formula; symmetry; system; functional; remark; calculated bandgap energy [eV]; experiment
scheelite-type PbWO4; I41/a; -; HSE06+D3; D3 may have made this false; 4.40; optical gap = 4.3 eV (exciton peak from polarized reflectivity)
erbium chloride (ErCl₃); No. 12; -; LAK; 4f levels left out; 5.41; -
lithium oxide (Li₂O); No. 225; -; vdW-DF3-opt2; -; 5.04; band gap = 8.0 eV (single crystal)
Na₂ZnSn₂S₆; No. 43; on the r2SCAN+rVV10 structure; an optimally tuned hybrid with spin-orbit coupling; -; 3.59; band gap = 2.71 eV (orthorhombic)
delta-yttrium sulfide; No. 11; -; DFT (LDA); -; 1.20; band gap = 2.58 eV (monoclinic)
mercuric sulfate (HgSO₄); No. 31; -; r²SCAN0; -; 4.42; band gap = 4.13 eV (298 K, UV-Vis-NIR transmittance)
ammonium dihydrogen arsenate (NH₆AsO₄); No. 122; -; r²SCANh; -; 6.07; -
Pb₇O₄(BO₃)Br₃; No. 15; -; r²SCAN+rVV10, corrected for spin-orbit coupling; -; 1.99; -